Computed values

formula & space group & system & theory & remark & result & lab value \\
\hline
β-MoSi$_{2}$ & No. 180 & +2.4% uniaxial deformation along [1-100] & PET-OMAD-S (machine-learned potential) & - & average volume per atom 13.4 A^3/atom & unstrained MoSi2 (I4/mmm): volume 13.42 Å³/atom (diffraction) \\
MgCdSSe & No. 25 & +0.5% uniaxial deformation along [010] & DFT (PBEsol) & - & first-shell Mg bond distance (max.) 2.561 angstrom; avg. transverse strain ε$_{T}$ -0.186 % & - \\
PbSi4CGe4 & Imm2 & - & MACE-MPA-0 (machine-learned potential) & - & bulk modulus K 70 GPa & - \\
TiHf$_{2}$TaO$_{8}$ & No. 3 & - & MACE-MPA-0 (machine-learned potential) & - & lowest optical-branch frequency at the BZ center (negative for an imaginary mode) 73.67 cm-1 & - \\
RuCoBr6 & P-31m & - & DFT-LDA & doubtful: the smearing may have much effect on the result & electronic density of states near the Fermi level (within about 0.2 eV) 0.742 states/eV per atom; spin polarisation in the vicinity of the Fermi level -51.28 %; maximum site-projected spin moment 0.436 μB & - \\
Pb$_{2}$HfTiO$_{6}$ & No. 99 & +3% biaxial strain parallel to (001) & MACE-MPA-0 (machine-learned potential) & - & ΔE vs. the undeformed cell 16.08 meV/atom; mean in-plane stress σ$_{∥}$ (positive = tensile) 6.249 GPa & - \\
alpha-Ti & - & +0.8% biaxial strain parallel to (0001) & GFN1-xTB (tight binding) & - & average volume per atom 18.5 A^3/atom & unstrained Ti (P63/mmc): volume 17.66 Å³/atom (diffraction) \\
Nb$_{3}$WC$_{2}$ & No. 8 & - & SCAN & doubtful: it includes the strain energy of another functional's geometry & formation energy from the elements -0.45 eV atom⁻¹ & - \\
RuCo$_{2}$PdSi$_{8}$ & No. 160 & - & DFT (PBE) & - & average volume per atom 14.2 A^3/atom & - \\
cubic diamond (C) & - & - & AM05 & - & theoretical minimum direct band gap 5.580 eV & smallest direct gap 7.3 eV (diamond) \\
Au2ZnSnSe4 & Aem2 & - & PET-OMAD-S (machine-learned potential) & - & formation energy from the elements -0.16 eV atom⁻¹ & - \\
hcp Ru & No. 194 & -0.75% biaxial strain parallel to (10-10) & DFT-LDA & - & average volume per atom 12.9 A^3/atom & unstrained Ru (P63/mmc): volume 13.55 Å³/atom (diffraction) \\
CdSnO$_{3}$ & No. 8 & biaxially strained by +2% in the (100) plane, cell otherwise fixed & DFT (PBE) & - & theoretical bandgap 0.19 eV & unstrained CdSnO3 (Pnma): band gap 3.0 eV (powder) \\
Ce2RuBiO6 & P4/mmm & - & SevenNet-0 (machine-learned potential) & - & lowest optical-branch frequency at the BZ center (negative for an imaginary mode) -284.9 cm-1 & - \\
BiAuNiSn & No. 156 & - & DFT (PBE) & - & crystallographic density D$_{x}$ 11.13 g/cc; average nearest-neighbor distance 2.693 angstrom; unit-cell parameter a 4.287 angstrom; lattice parameter c 5.467 angstrom; average nearest-neighbor distance at the 6-coordinate Bi site 2.855 angstrom & - \\
Cs2Sn2Cl3Br3 & Pmm2 & - & r2SCAN meta-GGA & - & theoretical bandgap 1.14 eV & CsSnCl1.5Br1.5 (alloy, Pm-3m): band gap 2.26 eV (diffuse reflectance) \\
ZrHg$_{3}$ & No. 221 & - & PET-MAD-S 1.6 (machine-learned potential) & - & elastic tensor component C$_{11}$ 76.17 GPa; elastic tensor component C$_{12}$ 76.89 GPa; elastic tensor component C$_{44}$ 28.27 GPa & - \\
TiHfCN & No. 160 & +0.5% uniaxial deformation along [11-20] & DFT (PBE) & - & lattice parameter c 15.37 angstrom; crystallographic density D$_{x}$ 9.451 g/cc; average nearest-neighbor distance 2.205 angstrom; shortest Hf–neighbor distance in the first coordination shell 2.254 angstrom; first-shell Hf bond distance (max.) 2.264 angstrom; avg. transverse strain ε$_{T}$ -0.105 % & - \\
FeNiSi$_{2}$O$_{6}$ & No. 148 & - & DFT (PBE) & - & average volume per atom 10.9 A^3/atom & - \\
Ga$_{4}$AlAs$_{5}$ & No. 44 & -1.5% uniaxial deformation along [100] & DFT (PBEsol) & - & effective mass of electrons 0.04 m0 & - \\
niningerite (MgS) & - & +0.75% biaxial strain parallel to (111) & DFT (PBEsol) & - & static dielectric constant 15.1 & unstrained MgS (rock salt, Fm-3m): static permittivity 11 \\
Sn$_{3}$Si$_{5}$ & No. 156 & cell parameters taken from Ge$_{3}$Si$_{5}$ & DFT (PBEsol) & - & average nearest-neighbor distance 2.319 angstrom; average nearest-neighbor distance at the 4-coordinate Sn site 2.463 angstrom & - \\
tetragonal ZrOS & P4/nmm & +1.5% biaxial strain in the (001) plane & DFT-LDA & - & theoretical bandgap 0.75 eV & - \\
Mn2ZnTe3 & P-3m1 & -0.5% uniaxial strain along [0001] & MACE-MPA-0 (machine-learned potential) & - & ΔE vs. the undeformed cell 0.104 meV/atom; longitudinal stress in uniaxial tension (+) or compression (−) -0.274 GPa & - \\
Ge3Si7 & R3m & - & Tersoff (force field) & - & lowest optical-branch frequency at the BZ center (negative for an imaginary mode) 69.62 cm-1 & - \\
gray tin (Sn) & - & - & LAK & - & average volume per atom 38.0 A^3/atom & volume 34.19 Å³/atom (diffraction) \\
TiVSnS$_{6}$ & - & freestanding sheet, -2% in-plane biaxial strain & DFT (PBEsol) & - & electronic density of states near the Fermi level (within about 0.2 eV) 0.420 states/eV per atom; ΔE vs. the undeformed cell 7.294 meV/atom; mean in-plane 2D stress (positive = tensile) -1.859 N/m & - \\
Pb$_{4}$S$_{3}$Se & No. 166 & - & PBE0 & - & theoretical bandgap 1.47 eV & - \\
InBSb$_{2}$ & No. 115 & biaxially strained by +2% in the (001) plane, cell otherwise fixed & DFT (PBEsol) & - & electronic density of states near the Fermi level (within about 0.2 eV) 0.144 states/eV per atom & - \\
La$_{2}$O$_{3}$ & No. 164 & cell parameters taken from Gd$_{2}$O$_{3}$ & CHGNet 0.3.0 (machine-learned potential) & - & arithmetic mean of the Voigt and Reuss shear moduli 45.72 GPa; Hill Young's modulus E$_{H}$ 127.2 GPa; elastic tensor component C$_{11}$ 307.6 GPa; elastic tensor component C$_{12}$ 227.5 GPa; elastic tensor component C$_{13}$ 168.1 GPa; elastic tensor component C$_{33}$ 174.3 GPa & - \\
SnMgGe$_{2}$N$_{4}$ & No. 8 & - & DFT (PBEsol) & - & hole eff. mass (directional harmonic avg.) 0.808 m0 & - \\
YSc$_{4}$N$_{5}$ & No. 71 & -3% biaxial strain parallel to (001) & PET-OMat-S (machine-learned potential) & - & average volume per atom 11.6 A^3/atom & - \\